crystal  symmetry  case  observed  functional  atomic volume [A^3/atom]
PbSi2C2Sn  P3m1  -3.6% uniaxial strain along [0001]  -  rev-vdW-DF2  16
Sr$_{2}$HfPbO$_{6}$  Fm$\bar{3}$m, no. 225  -  -  SevenNet-l3i5 (machine-learned potential)  15
InScO3  C2/m  at 5 GPa  -  GGA-PBEsol  12
Cu2SnS3  Cc  -  volume = 20.11 Å³/atom (diffraction)  PET-MAD-S 1.6 (machine-learned potential)  20
K2NiAs2  Cmcm  -  volume = 26.32 Å³/atom (diffraction)  PET-OMat-S+D3(BJ) (machine-learned potential)  25
SnHg3S4  P4/mmm  -  -  rev-vdW-DF2  22
TiTaSi$_{4}$  Pm, no. 6  -  -  LDA  14
NbWCN  P3m1, no. 156  -  -  PET-OMAD-S (machine-learned potential)  11
hcp Sc  P63/mmc  -  volume = 24.97 Å³/atom (diffraction)  MACE-MPA-0 (machine-learned potential)  24
GePb3  P-4m2  -  -  r²SCAN  37
HfZr$_{2}$SnO$_{8}$  I$\bar{4}$, no. 82  -  -  MACE-MPA-0 (machine-learned potential)  12
lead fluoride  Fm$\bar{3}$m, no. 225  biaxial ε$_{∥}$ = +1.5%, (111) plane  unstrained PbF2 (Fm-3m): volume = 17.38 Å³/atom (diffraction)  GGA-PBEsol  17
potassium zinc fluoride fluoroperovskite  -  -  volume = 13.29 Å³/atom (diffraction)  GGA-PBE  14
TiW4  Fmmm  +0.8% biaxial strain in the (001) plane  -  GGA-PBEsol  16
hafnium oxide  P4$_{2}$/nmc, no. 137  biaxial ε$_{∥}$ = -1%, (001) plane  unstrained HfO2 (P21/c): volume = 11.53 Å³/atom (diffraction)  MACE-MPA-0 (machine-learned potential)  11
TiTaC2  R-3m  -1% uniaxial strain along [0001]  -  PET-OMat-S (machine-learned potential)  11
In3Al2As2Sb3  Imm2  -  -  LDA  29
Tl$_{2}$Ga$_{2}$SeTe$_{3}$  Fmm2, no. 42  +1.5% uniaxial deformation along [100]  -  MACE-MPA-0 (machine-learned potential)  32
Y$_{3}$Sc$_{2}$Al$_{3}$N$_{8}$  Cm, no. 8  -  -  LDA  12
chalcopyrite-type zinc tin antimonide  -  under an applied pressure of 2 GPa  -  r²SCAN  30
Os  P63/mmc  -  volume = 13.99 Å³/atom (diffraction)  LDA  14
Y$_{2}$Sc$_{3}$Al$_{2}$N$_{7}$  R3m, no. 160  -  -  PET-MAD-S 1.6+D3(BJ) (machine-learned potential)  11
Ni5Ge2Al3  P4/mmm  -  -  PET-OMat-S (machine-learned potential)  12
CdZnTe$_{2}$  R3m, no. 160  -  -  r²SCAN  32